First-principles data

(100) Cd₂ZnSe₃ surface in I-4m2, 6.4 Å film by DFT (PBEsol) → theoretical bandgap energy 1.45 eV [measured: bulk Cd2ZnSe3 (alloy, P63mc): band gap 1.99 eV (295 K, photoluminescence)]
LiCl, (110) film, about 7 Å thick by PW91 → theoretical bandgap energy 5.10 eV
(100) gallium phosphate surface in I-4, 4.9 Å film by DFT (PBE) → theoretical bandgap energy 3.07 eV [measured: bulk GaPO4 (P3121): band gap 7.1 eV]
yttrium monochloride in R-3m, two-dimensional crystal, 1 layer by DFT-LDA → theoretical bandgap energy 0.00 eV
ZrSnS₄ in P2/m by HSE06 hybrid DFT → theoretical bandgap energy 0.49 eV
Ga3PAs2 in Pmn21, (100) surface, 4.0 Å film by WC → theoretical bandgap energy 1.64 eV
Hf₂TaNb₂C₅ in C2/m by DFT (PBEsol) → theoretical bandgap energy 0.00 eV
IGZO in R3m by DFT-LDA → theoretical bandgap energy 1.20 eV [measured: InGaZnO4 (R-3m): band gap 3.5 eV (single crystal)]
(010) NbW surface in Cmmm, 9.0 Å film by r2SCAN+SOC → theoretical bandgap energy 0.00 eV
(100) MnP-type nickel monosilicide surface in Pnma, 10.1 Å film by DFT (PBEsol) → theoretical bandgap energy 0.00 eV [measured: bulk NiSi (Pnma): band gap 0 eV (metallic, no gap)]
W₆Mo in P-1 by DFT (PBEsol) → theoretical bandgap energy 0.00 eV
Pt₃Se₄Te₂ in C2/m by DFT (PBEsol) (remark: doubtful: it relaxed to a cell whose proportions differ from the given one's by over 8%) → theoretical bandgap energy 0.00 eV
(11-20) MgZnO₂ surface in P3m1, 6.5 Å film by HSE06 hybrid DFT → theoretical bandgap energy 3.89 eV [measured: Mg0.5Zn0.5O (alloy): band gap 4.5 eV (film)]
(010) BiSb₃S₂Te₄ surface in Cm, 4.2 Å film by DFT (PBE) → theoretical bandgap energy 1.50 eV
WMoGe₂Si₂, film, in (100) orientation,, about 8 Å thick (on the ordered crystal's own axes), with V for the outermost Ge by DFT (PBE) → theoretical bandgap energy 0.00 eV
CdHgS2 in R3m, (11-20) surface, 4.1 Å film by HSE06@PBE → theoretical bandgap energy 2.49 eV